First-principles data

When gamma′-Ni3Al in Pm-3m (+1% biaxial strain in the (001) plane) is calculated with GGA-PBEsol, the ρ is 7.683 g/cm³, the mean NN distance is 2.485 Å, the shortest Al–X distance (X in the first shell) is 2.485 Å, the longest center-to-vertex distance in the Al coordination polyhedron is 2.513 Å and the ε⊥ (normal to the (001) plane) is -1.282 %. Experimentally, unstrained Ni3Al (Pm-3m) has a density of 7.5 g/cm³.
We ran LDA on Ni₅S₅O₃ in Cm, no. 8 and found that its calculated energy gap is 0.00 eV.
When Ba₂IrAl in R3m, no. 160 is calculated with HSE, the calculated energy gap is 0.00 eV.
We ran GGA-PBEsol on Y2ZnMnO6 in C2/m (spins alternating (110) planes) and found that its largest local magnetic moment (spin contribution) is 2.392 μB and its ΔE vs. FM start is -6.51 meV per Mn atom.
When Na2ThAs2 in P-3m1 is calculated with r²SCAN+SOC, the mean atomic volume is 26.3 A^3/atom.
When TaC in F4̄3m, no. 216 is calculated with HSE, the mean atomic volume is 13.8 A^3/atom. In the lab, TaC (Fm-3m) shows a volume of 11.04 Å³/atom (diffraction).
When HgScAu in P-62m is calculated with PET-OMat-S (machine-learned potential), the isotropic shear modulus μ (Hill approximation) is 32.43 GPa, the E_Hill is 87.19 GPa, the stiffness matrix element C11 is 151.0 GPa, the stiffness matrix element C12 is 92.75 GPa, the stiffness matrix element C13 is 71.45 GPa and the stiffness matrix element C33 is 99.60 GPa.
When BiOF in R3̄m, no. 166 is calculated with HSE, the calculated energy gap is 4.40 eV. When BiOF (P4/nmm) is measured, the band gap is 3.4 eV.
We ran r²SCAN on Ba₂PtPdSi₄ in Amm2, no. 38 and found that its ρ is 6.417 g/cm³, its mean NN distance is 2.698 Å, its lattice parameter a is 6.902 Å, its unit-cell edge length b is 4.088 Å, its c is 12.63 Å and its mean Si-site bond distance (CN = 8) is 2.806 Å.
When SbF3 in P63/mmc is calculated with GGA-PBEsol, the calculated minimum direct band gap is 4.226 eV.
We ran PET-OMAD-S+D3(BJ) (machine-learned potential) on S in C2/c (at 8 GPa) and found that its mean atomic volume is 17.3 A^3/atom. Measurements on S (Fddd) at ambient pressure find a volume of 25.32 Å³/atom (diffraction).
We ran SevenNet-l3i5 (machine-learned potential) on Sr₃Cu₂Zn₂As₄ in P3̄m1, no. 164 and found that its stiffness matrix element C44 is 23.00 GPa, its ν_VRH is 0.272, its vL (polycrystal) is 4.067 km s⁻¹, its shear sound speed (polycrystalline) is 2.276 km s⁻¹ and its θD from elastic constants is 265.7 K.